Simulation summary

compound  symmetry  system  experiment  theory  remark  result
B5N2PAs2  R3m, rhombohedral  -  -  r2SCAN  -  D_calc 4.296 g/cm^3; avg. NN distance r_NN 1.763 angstrom; a-axis length 3.075 angstrom; c lattice constant 37.23 angstrom; average distance from the B site to the atoms in its nearest-neighbour shell 1.855 angstrom
Ca2NiCu  Amm2, orthorhombic  -  -  PBEsol  -  D_calc 3.864 g/cm^3; avg. NN distance r_NN 2.647 angstrom; a-axis length 4.038 angstrom; cell length b 4.088 angstrom; c lattice constant 10.54 angstrom; average of the 7 shortest interatomic distances from the Ca site 3.007 angstrom
Au4Pd3  I4/mmm  -  -  PBEsol  -  D_calc 16.50 g/cm^3; avg. NN distance r_NN 2.786 angstrom; a-axis length 2.828 angstrom; c lattice constant 27.86 angstrom; average distance from the Pd site to the atoms in its nearest-neighbour shell 2.853 angstrom
B2 PdAl  Pm-3m  +2.4% biaxial strain in the (001) plane  unstrained PdAl (cubic, Pm-3m): density 7.812 g/cm³ (phase stable above 1128 K, X-ray)  r2SCAN  doubtful: the k-mesh, or the interpolation on it, may be too coarse  D_calc 7.670 g/cm^3; avg. NN distance r_NN 2.659 angstrom; minimum first-shell distance around Pd 2.659 angstrom; d_max from Pd to its first coordination shell 2.659 angstrom; strain component in the direction normal to (001) -3.083 %
ordered Mg0.75Cd0.125Zn0.125Te  P4/mmm, tetragonal  -  -  r2SCAN  -  D_calc 5.310 g/cm^3; avg. NN distance r_NN 2.932 angstrom; a-axis length 5.952 angstrom; c lattice constant 11.87 angstrom; average of the 6 shortest interatomic distances from the Te site 2.973 angstrom
Ti3InN  Pm-3m, cubic  (001) biaxial strain, ε = +1%  unstrained Ti3InN (cubic, Pm-3m): density 6.15 g/cm³ (X-ray density)  r2SCAN  -  D_calc 6.184 g/cm^3; avg. NN distance r_NN 2.254 angstrom; minimum first-shell distance around N 2.051 angstrom; d_max from N to its first coordination shell 2.111 angstrom; strain component in the direction normal to (001) -1.881 %
C15 NbCr2  Fd-3m, cubic  -  density 7.7 g/cm³ (C15, 298 K), a = 6.99 Å  r2SCAN  -  D_calc 7.914 g/cm^3; avg. NN distance r_NN 2.585 angstrom; a-axis length 6.914 angstrom; average of the 16 shortest interatomic distances from the Nb site 2.898 angstrom
LuAlTa2O8  Imm2  -  -  r2SCAN  -  D_calc 8.301 g/cm^3; avg. NN distance r_NN 1.965 angstrom; a-axis length 6.629 angstrom; cell length b 6.716 angstrom; c lattice constant 6.218 angstrom; average of the 6 shortest interatomic distances from the Lu site 2.161 angstrom